Computed values

formula  symmetry  functional  remark  Pugh ratio (K/G)  compressional wave velocity [km/s]  sound velocity v$_T$ (shear mode) [km/s]  average acoustic velocity [km/s]  θ$_D$ [K]  glass limit of κ$_{lat}$ [W/(m·K)]  measured
Cr$_2$YSrO$_8$  F222  r²SCAN+U  -  2.97  6.19  2.98  3.35  414  1.2  -
GaFe$_3$V  Cmcm  DFT-r2SCAN  metallic, and in good metals electrons carry most of the heat  2.50  5.42  2.77  3.10  399  1.1  -
SnIn$_7$Ba$_2$  P-4m2  DFT-r2SCAN  metallic, and in good metals electrons carry most of the heat  2.49  3.08  1.58  1.76  168  0.35  -
NiCr$_3$V$_4$  Pmmm  DFT-r2SCAN  metallic, and in good metals electrons carry most of the heat  1.85  6.04  3.38  3.76  482  1.3  -
Sc$_2$SiSe  Cmcm  DFT-r2SCAN  metallic, and in good metals electrons carry most of the heat  1.48  6.42  3.83  4.24  472  1.1  -
RhCa$_2$C$_2$  P-3m1  DFT-r2SCAN  metallic, and in good metals electrons carry most of the heat  2.62  5.58  2.81  3.15  356  0.90  -
Bi$_2$Pd  Fm-3m  r²SCAN+rVV10  metallic, and in good metals electrons carry most of the heat  3.74  3.24  1.44  1.62  163  0.39  Bi2Pd (tetragonal beta phase, I4/mmm): Debye temperature 138 K (single crystal, calorimetric, relaxation calorimetry)
Bi$_3$ScBa$_3$  P2$_1$/c  r²SCAN+rVV10  -  2.05  2.79  1.51  1.69  144  0.27  -
C$_{12}$H$_{16}$NiO$_2$S$_8$  P-1  r²SCAN+rVV10  -  1.89  3.40  1.89  2.11  274  0.76  -
NbCu$_2$SmSr$_2$O$_8$  I4/mcm  DFT-r2SCAN  -  1.81  6.26  3.53  3.92  504  1.4  -
RhSr$_2$Si$_3$  Fmmm  DFT-r2SCAN  metallic, and in good metals electrons carry most of the heat  1.72  5.28  3.02  3.36  351  0.78  -
Sn$_3$GeTe$_4$  P4/mmm  r²SCAN+rVV10  metallic, and in good metals electrons carry most of the heat  1.42  3.82  2.30  2.55  243  0.48  -
HfSrSi2O7  P21/c  DFT-r2SCAN  -  1.93  6.16  3.41  3.80  478  1.3  -
ZnAu$_5$Pd$_6$  Cmmm  DFT-r2SCAN  metallic, and in good metals electrons carry most of the heat  4.49  3.80  1.58  1.78  211  0.61  -
Fe$_9$NbTa$_2$  R-3m  DFT-r2SCAN  metallic, and in good metals electrons carry most of the heat  2.24  5.36  2.84  3.17  400  1.1  -
Al$_7$Ag$_2$YLa$_2$  R-3m  DFT-r2SCAN  metallic, and in good metals electrons carry most of the heat  1.60  5.37  3.13  3.48  378  0.86  -
Ga$_2$Ag$_2$Mg$_2$Ba  R-3m  DFT-r2SCAN  metallic, and in good metals electrons carry most of the heat  2.43  3.71  1.91  2.14  223  0.51  -
Sb  Im-3m  r²SCAN+rVV10  metallic, and in good metals electrons carry most of the heat  3.12  3.55  1.68  1.89  189  0.43  Sb (R-3m): transverse speed of sound 1800 m/s (295 K), Debye temperature 211 K (low-temperature value); Sb (rhombohedral, R-3m): longitudinal speed of sound 3140 m/s, or 3.14 km/s (293 K)
Sn$_2$YLa$_3$  Ibam  DFT-r2SCAN  metallic, and in good metals electrons carry most of the heat  2.05  3.59  1.96  2.18  201  0.40  -
Au$_2$Ba$_3$Ge$_4$  C2/m  DFT-r2SCAN  metallic, and in good metals electrons carry most of the heat  1.76  3.59  2.04  2.27  221  0.46  -
C$_{18}$H$_{12}$N$_2$NiS$_2$  P2$_1$/c  r²SCAN+rVV10  -  2.42  3.80  1.96  2.19  307  0.95  -
Al$_2$ZnLa$_3$  P4/mmm  DFT-r2SCAN  metallic, and in good metals electrons carry most of the heat  1.78  3.98  2.26  2.51  248  0.52  -
C$_9$H$_{12}$Cu$_2$N$_8$O$_3$  P-1  r²SCAN+rVV10  -  2.35  3.51  1.83  2.05  285  0.87  -
NbSb3(PO4)6  R3  DFT-r2SCAN  -  2.05  5.33  2.90  3.23  401  1.1  -
Zr$_2$Sc$_6$N  C2/c  DFT-r2SCAN  metallic, and in good metals electrons carry most of the heat  1.76  5.78  3.29  3.65  390  0.88  -
Ga$_3$PdLaGe  I4mm  DFT-r2SCAN  metallic, and in good metals electrons carry most of the heat  2.25  4.18  2.21  2.47  270  0.65  -
Ni$_2$Ti$_2$Sb  P4/mbm  DFT-r2SCAN  metallic, and in good metals electrons carry most of the heat  2.57  5.58  2.82  3.16  383  1.0  -
Ti7Ga3  C2/m  DFT-r2SCAN  metallic, and in good metals electrons carry most of the heat  2.16  5.67  3.03  3.39  398  1.0  -
SrLa2Co  R-3m  DFT-r2SCAN  metallic, and in good metals electrons carry most of the heat  3.09  2.57  1.22  1.38  123  0.25  -
Mo2NiRh  Pmmn  DFT-r2SCAN  metallic, and in good metals electrons carry most of the heat  2.25  6.37  3.36  3.76  468  1.3  -
CuPbF$_6$  P-1  DFT-r2SCAN  -  1.18  3.03  1.91  2.10  261  0.66  -
Al$_4$GaSb$_5$  Imm2  r²SCAN+rVV10  -  1.75  4.73  2.70  3.00  290  0.60  -